DFT results

The (100) surface of FrLiPo in P4/nmm (10.3 Å film) was studied in PBEsol, where its computed band gap equals 1.28 eV.
Within HSE06, a cubic Co$_{6}$BSn$_{2}$(111) slab in Fm$\bar{3}$m, No. 225 (8.6 Å thin film) (remark: doubtful) is found to have a density of states within about 0.2 eV of the Fermi level of 0.195 states/eV per atom and a spin polarisation near the Fermi level of -14.99 %.
Within r2SCAN+D4, a rhombohedral MgHg$_{3}$SeTe$_{3}$(11$\bar{2}$0) slab in R3m, No. 160 (11.3 Å thin film) (remark: doubtful: it includes the strain energy of another functional's geometry) is found to have a surface energy of 0.27 J/m².
Within LDA, rhombohedral Mg$_{4}$Zn$_{3}$O$_{7}$ in R3m, No. 160 is found to have a computed widest gap near the Fermi level of 2.527 eV and a computed gap between filled and empty levels of 2.527 eV.
The (101) surface of Zr2TiZn3 in P4/mmm (12.2 Å film) was studied in LDA, where its density of states within about 0.2 eV of the Fermi level equals 0.965 states/eV per atom.
A two-dimensional (2D) nanosheet of monoclinic AsSe$_{2}$ in C2/m, No. 12 (5-layer) was studied in HSE06+D3, where its cleavage energy equals 0.26 J/m².
Cl substituting for O (Cl$_\text{O}$) (site 2 of 3) in monoclinic KInGe$_{2}$O$_{6}$ in C2/c, No. 15 (substituted fraction x = 1/24) was studied in PBEsol, where its substitution energy equals 2.71 eV.
a tetragonal HfMoN(100) slab in P4/nmm, No. 129 (9.5 Å thin film) was studied in HSE06, where its density of states within about 0.2 eV of the Fermi level equals 0.404 states/eV per atom.
a monoclinic Ti$_{2}$HgBr$_{4}$(010) slab in C2/m, No. 12 (6.9 Å thin film) was studied in r²SCAN, where its surface energy equals 0.20 J/m².
A neutral Ga vacancy (site 3 of 6) in InGa6As6Sb in Cm (42-atom cell) was studied in LDA (remark: doubtful), where its net spin moment of the cell equals 0.240 μB and its largest spin moment on one atom equals 0.062 μB.
Experimentally, WS2 (R3m) has an electron affinity of 3.62 eV (film, 1 layer, inverse photoemission with UPS). Within LDA, a two-dimensional (2D) nanosheet of 2H-tungsten disulfide (3-layer) is found to have an electron affinity of 3.86 eV.
Within PBEsol, the (010) surface of Cd3S2Te in Imm2 (6.4 Å film) is found to have an ionization potential of 5.17 eV.
Within r2SCAN+D3(BJ)-ATM, Ca2RhPt3 in R-3m is found to have a density of states within about 0.4 eV of the Fermi level of 0.480 states/eV per atom.
a trigonal IrNi$_{2}$Sb$_{6}$(11$\bar{2}$0) slab in P$\bar{3}$1m, No. 162 (13.3 Å thin film) was studied in r²SCAN, where its density of states within about 0.2 eV of the Fermi level equals 0.418 states/eV per atom.
Within r2SCAN+rVV10, a two-dimensional (2D) nanosheet of trigonal NiSe (nickel selenide) in P$\bar{3}$m1, No. 164 (4-layer) is found to have a mean distance to the nearest neighbour of 2.304 Å, a height between the outermost atoms of 21.68 Å and a mean spacing of the layers of 6.169 Å.
orthorhombic TiWB$_{2}$ in Pmc2$_{1}$, No. 26 was studied in HISS, where its computed band gap equals 0.00 eV.
a tetragonal CoCu$_{3}$Al(110) slab in I4mm, No. 107 (5.6 Å thin film) was studied in HSE06, where its density of states within about 0.2 eV of the Fermi level equals 0.315 states/eV per atom and its spin polarisation near the Fermi level equals -13.35 %.
Within SOGGA, orthorhombic In$_{2}$AlSb$_{3}$ in Pmmn, No. 59 is found to have an energy of formation of 0.01 eV per atom.
TiV2Ta3Ge3 in Amm2 was studied in PBEsol, where its volume equals 15.3 Å³ per atom.
A neutral Co antisite on the Zr site (Co$_\text{Zr}$) in tetragonal Zr$_{2}$Co$_{2}$Au in P4/mbm, No. 127 (calculated in a cell of 30 atoms) was studied in PBEsol (remark: doubtful), where its net spin moment of the cell equals 2.748 μB.
rhombohedral Tl$_{2}$InTiCl$_{6}$ in R$\bar{3}$, No. 148 was studied in BEEF-vdW (remark: doubtful: the cell's symmetry or starting geometry may have kept it from a lower structure), where its computed widest gap near the Fermi level equals 1.595 eV and its computed gap between filled and empty levels equals 0.000 eV.
As substituting for Bi (As$_\text{Bi}$) in tetragonal Au$_{4}$InBiSb$_{2}$ in I4/mmm, No. 139 (substituted fraction x = 1/4) was studied in GAM (remark: doubtful: it includes the strain energy of another functional's geometry), where its substitution energy equals 0.45 eV.
Zn substituting for Hg (Zn$_\text{Hg}$) in monoclinic Ag$_{2}$HgSiSe$_{2}$Te$_{2}$ in C2, No. 5 (substituted fraction x = 1/4) was studied in r²SCAN, where its lattice constant a equals 13.68 Å, its lattice constant b equals 6.031 Å, its lattice constant c equals 5.990 Å, its mean distance from the doped site to its 4 nearest neighbours equals 2.645 Å and its change in volume per atom equals -1.260 %.
Within LDA, a tetragonal Cu$_{5}$Al$_{2}$Si(100) slab in I4/mmm, No. 139 (5.6 Å thin film) is found to have a computed band gap of 0.00 eV.